{"formula": "F6RhZn", "sg": "R-3", "xc": "HSE06", "calculated band gap [eV]": 2.17}
{"formula": "AuBa2P2Pd", "sg": "P-6m2", "case": "under an applied pressure of 4 GPa", "xc": "MACE-MPA-0 (machine-learned potential)", "volume [Å³ per atom]": 23.9}
{"formula": "AlBNP", "sg": "P3m1", "case": "under an applied pressure of 15 GPa", "xc": "vdW-DF-cx", "volume [Å³ per atom]": 10.8}
{"formula": "AlCu2Mg8Zn", "sg": "P422", "case": "+0.5% uniaxial strain parallel to [001]", "xc": "SevenNet-l3i5 (machine-learned potential)", "remark": "without LO-TO splitting", "highest zone-center phonon [cm⁻¹]": 282}
{"formula": "Ga2LaNiRh", "sg": "I-4m2", "xc": "PET-OMat-S (machine-learned potential)", "shear modulus (Hill average) [GPa]": 30.97, "Young's modulus (Hill average) [GPa]": 83.92, "elastic constant C11 [GPa]": 124.6, "elastic constant C12 [GPa]": 78.81, "elastic constant C13 [GPa]": 85.04, "elastic constant C33 [GPa]": 120.7}
{"formula": "Ge7C", "sg": "Amm2", "case": "-1.6% biaxial strain in the (001) plane", "xc": "PET-MAD-S 1.6 (machine-learned potential)", "energy relative to the unstrained cell [meV/atom]": 4.392, "mean in-plane stress, positive in tension [GPa]": -2.275}
{"formula": "As3B4Bi3In2", "sg": "P3m1", "xc": "PBEsol", "bulk modulus [GPa]": 71}
{"formula": "Pb3Rh5", "sg": "Cmmm", "xc": "AM05", "calculated band gap [eV]": 0.00}
{"formula": "O5Ta2", "sg": "Pmmn", "case": "-3% uniaxial strain parallel to [010]", "observed": "O5Ta2 (phase not stated): band gap = 4.0 eV (n-type)", "xc": "HSE06", "calculated band gap [eV]": 3.99}
{"formula": "Al6As7B", "sg": "R3m", "xc": "PBEsol", "hole mass (harmonic mean over directions) [m_e]": 0.177}
{"formula": "BGaP2", "sg": "R3m", "xc": "PBEsol", "volume [Å³ per atom]": 15.6}
{"formula": "GeHfO4", "sg": "Cmmm", "case": "(001)-plane biaxial strain: +2%", "observed": "unstrained GeHfO4 (I41/a): volume = 10.34 Å³/atom (diffraction)", "xc": "PBEsol", "volume [Å³ per atom]": 11.3}
{"formula": "AlIn4PSb4", "sg": "R3m", "xc": "PET-MAD-S 1.6 (machine-learned potential)", "formation energy [eV per atom]": -0.23}
{"formula": "In2Ga2N3As", "sg": "Pmm2", "case": "on the lattice of In2Al2N3As", "xc": "PBEsol", "density of states within about 0.2 eV of the Fermi level [states/eV per atom]": 0.114}
{"formula": "ordered Hf0.5Zr0.5Cu", "sg": "P4mm", "xc": "r²SCAN", "density of states within about 0.2 eV of the Fermi level [states/eV per atom]": 0.542, "mean Fermi velocity [10⁵ m/s]": 4.771}
{"formula": "Mg3Zn2S2SeTe2", "sg": "Cm", "xc": "r²SCAN", "mean electronic relative permittivity": 5.261, "long-wavelength refractive index (mean over directions)": 2.294}
{"formula": "AgCoGaZn", "sg": "F-43m", "xc": "HSE06", "remark": "without LO-TO splitting", "highest zone-center phonon [cm⁻¹]": 171}
{"formula": "Ca2PtO4", "sg": "Pbam", "xc": "revM11", "calculated band gap [eV]": 8.43}
{"formula": "Ga2In2PSb3", "sg": "P3m1", "xc": "r2SCANh", "calculated smallest direct gap [eV]": 0.350}
{"formula": "orthorhombic InO4V", "xc": "PBEsol+U", "mean electronic relative permittivity": 4.163, "long-wavelength refractive index (mean over directions)": 2.040}
{"formula": "Cu2MgS4Si", "sg": "Pmn2_1", "case": "(001)-plane biaxial strain: +0.5%", "observed": "unstrained Cu2MgS4Si (Pmn21): volume = 18.83 Å³/atom (293 K, diffraction)", "xc": "r²SCAN", "volume [Å³ per atom]": 18.8}
{"formula": "AlCo6Cu3W2", "sg": "I4mm", "xc": "HSE12s", "remark": "doubtful: the cell isn't fully relaxed", "density of states within about 0.4 eV of the Fermi level [states/eV per atom]": 0.316, "spin polarisation near the Fermi level [%]": -7.54, "largest spin moment on one atom [μB]": 2.058}
{"formula": "GaNiRhZr", "sg": "F-43m", "xc": "r2SCAN-L", "density of states within about 0.2 eV of the Fermi level [states/eV per atom]": 0.769, "mean Fermi velocity [10⁵ m/s]": 3.457}
{"formula": "AgPdZn", "sg": "I4mm", "xc": "PET-OMAD-S (machine-learned potential)", "lowest optical phonon at the zone centre (negative if imaginary) [cm⁻¹]": 122.3}